DFT results

LuRu2B2 in I4/mmm; r²SCAN (remark: without LO-TO splitting); highest zone-center phonon frequency 588 cm⁻¹
D022 Al₃Nb; GGA-PBEsol (remark: without LO-TO splitting); highest zone-center phonon frequency 360 cm⁻¹
ordered AlAs₀.₂Sb₀.₈ in No. 44; PET-OMAD-S+D3(BJ) (machine-learned potential) (remark: without LO-TO splitting); highest zone-center phonon frequency 347 cm⁻¹
Zn₃S₂Te in No. 119, -0.5% axial strain in the [001] direction; GGA-PBEsol (remark: without LO-TO splitting); highest zone-center phonon frequency 303 cm⁻¹
anti-CdI2-type Ti₂O, [11-20], [1-100] shear strain component = +3%; GGA-PBEsol (remark: without LO-TO splitting); highest zone-center phonon frequency 512 cm⁻¹
GePTe3 in R-3, +3% biaxial strain in the (0001) plane; DFT-LDA (remark: without LO-TO splitting); highest zone-center phonon frequency 293 cm⁻¹
Co₂WTa₃ in No. 42, under biaxial strain of +0.75% in the (001) plane; EAM (force field) (remark: without LO-TO splitting); highest zone-center phonon frequency 307 cm⁻¹
AuGa2AlAs4 in I-42m; r²SCAN (remark: without LO-TO splitting); highest zone-center phonon frequency 330 cm⁻¹
Al₂Fe₇ in No. 164, +3.6% biaxial strain parallel to (0001), zero out-of-plane strain; r²SCAN (remark: without LO-TO splitting); highest zone-center phonon frequency 328 cm⁻¹
SnHgNa₂S₃Te in No. 8, in the Ag₂HgSnS₃Te lattice; PET-MAD-S 1.6 (machine-learned potential) (remark: without LO-TO splitting); highest zone-center phonon frequency 362 cm⁻¹
TaP in I41md, -2.4% uniaxial strain along [110], other dimensions held; r²SCAN (remark: without LO-TO splitting); highest zone-center phonon frequency 422 cm⁻¹ [expt.: unstrained TaP (I41md): highest zone-centre phonon 411 cm⁻¹ (single crystal, Raman at room temperature)]
Y2In2GaN5 in R-3m, on the lattice of Sc2In2GaN5; GGA-PBEsol (remark: without LO-TO splitting); highest zone-center phonon frequency 662 cm⁻¹
WC-type MoN in P-6m2, +3.6% shear strain between [11-20] and [0001]; DFT-LDA (remark: without LO-TO splitting); highest zone-center phonon frequency 570 cm⁻¹
AlCu₃ in No. 44; r²SCAN (remark: without LO-TO splitting); highest zone-center phonon frequency 318 cm⁻¹
Al₃N₂As in No. 156, in the Al₃N₂P lattice; GGA-PBEsol (remark: without LO-TO splitting); highest zone-center phonon frequency 751 cm⁻¹
Ga₂InP₃ in No. 119, under 4 GPa pressure; PET-MAD-S 1.6 (machine-learned potential) (remark: without LO-TO splitting); highest zone-center phonon frequency 382 cm⁻¹
AlPdSr₂ in No. 160; GGA-PBEsol (remark: without LO-TO splitting); highest zone-center phonon frequency 284 cm⁻¹
In₆NP₄As in No. 146, under biaxial strain of -2% in the (0001) plane; GFN1-xTB (tight binding) (remark: without LO-TO splitting); highest zone-center phonon frequency 391 cm⁻¹
ordered Sn₀.₈₇₅Si₀.₁₂₅ in No. 160, under biaxial strain of +0.75% in the (11-20) plane; PET-OMAD-S (machine-learned potential) (remark: without LO-TO splitting); highest zone-center phonon frequency 305 cm⁻¹
ordered KNa₀.₅Li₀.₅ZnSe₂ in No. 21, in the K₂NaLiZn₂Te₄ lattice; GGA-PBEsol (remark: without LO-TO splitting); highest zone-center phonon frequency 350 cm⁻¹
LaH2Br in R-3m, at 6 GPa; rVV10 (remark: without LO-TO splitting); highest zone-center phonon frequency 1187 cm⁻¹
rhombohedral GaLaO₃; GGA-PBEsol (remark: without LO-TO splitting); highest zone-center phonon frequency 700 cm⁻¹
Ag2In in Cmcm, +0.75% biaxial strain in the (001) plane; r²SCAN (remark: doubtful: the k-mesh, or the interpolation on it, may be too coarse; without LO-TO splitting); highest zone-center phonon frequency 160 cm⁻¹
ordered Sn₀.₂₅Si₀.₇₅ in No. 164; HSE (remark: without LO-TO splitting); highest zone-center phonon frequency 490 cm⁻¹
RbICl2 in P63/mmc; r²SCAN (remark: without LO-TO splitting); highest zone-center phonon frequency 278 cm⁻¹
PtRhWV in No. 47, [100], [001] shear strain component = +1.5%; PET-OMat-S (machine-learned potential) (remark: without LO-TO splitting); highest zone-center phonon frequency 229 cm⁻¹
ZnNiBaF₆ in No. 149; GGA-PBEsol (remark: without LO-TO splitting); highest zone-center phonon frequency 440 cm⁻¹
CdRb₂F₄ in No. 139, under biaxial strain of +1.6% in the (001) plane; r2SCAN+D3(BJ)-ATM (remark: without LO-TO splitting); highest zone-center phonon frequency 396 cm⁻¹
B₃PAsSb in No. 156, -2.25% biaxial strain parallel to (0001), zero out-of-plane strain; PET-MAD-S 1.6 (machine-learned potential) (remark: without LO-TO splitting); highest zone-center phonon frequency 824 cm⁻¹
ordered ZnGe₀.₅Si₀.₅P₂ in No. 121; PET-OMat-S (machine-learned potential) (remark: without LO-TO splitting); highest zone-center phonon frequency 462 cm⁻¹
beta-HfNBr in R-3m; CHGNet 0.3.0+D3(BJ) (machine-learned potential) (remark: without LO-TO splitting); highest zone-center phonon frequency 404 cm⁻¹
Sr2CdSe3 in Immm; GGA-PBEsol (remark: without LO-TO splitting); highest zone-center phonon frequency 166 cm⁻¹